Ba2FeCrO8 (space group P21/m) by r²SCAN+U → theoretical lowest direct bandgap 2.08 eV
rock-salt rubidium hydride by hybrid DFT (HSE06) → theoretical lowest direct bandgap 3.90 eV; vs experiment: optical gap = 4.91 eV (at an unstated temperature, by optical transmission)
water ice X by hybrid DFT (HSE06) → theoretical lowest direct bandgap 8.10 eV; vs experiment: H2O (ice, P63/mmc): optical gap = 7.4 eV (ultraviolet absorption edge)
BeCN₂ (space group Cmc2₁) by hybrid DFT (HSE06) → theoretical lowest direct bandgap 3.37 eV
NaLi3O2 (space group Pn-3m) by hybrid DFT (HSE06) → theoretical lowest direct bandgap 5.39 eV
K₂PtH₄ (potassium platinum hydride) (space group P4₂/mnm) by hybrid DFT (HSE06) → theoretical lowest direct bandgap 4.45 eV
CaBiHgO₃ (calcium bismuth mercury oxide) (space group P3̄m1) by hybrid DFT (HSE06) → theoretical lowest direct bandgap 0.62 eV
Ga₂TeS₂ (space group I4₁md) by hybrid DFT (HSE06) → theoretical lowest direct bandgap 3.16 eV
Pb₂MgUO₆ (lead magnesium uranium oxide) (space group P2₁/c) by DFT (r2SCAN) → theoretical lowest direct bandgap 1.50 eV
BiTeI (space group P3m1) by rev-vdW-DF2 → theoretical lowest direct bandgap 1.14 eV; vs experiment: BiTeI (P-3m1): band gap = 0.38 eV
LiDyO₂ (lithium dysprosium oxide) (space group Pnma) by hybrid DFT (HSE06) (remark: 4f levels left out) → theoretical lowest direct bandgap 6.40 eV
cesium nitrite (space group Cmcm) by DFT (r2SCAN) → theoretical lowest direct bandgap 2.95 eV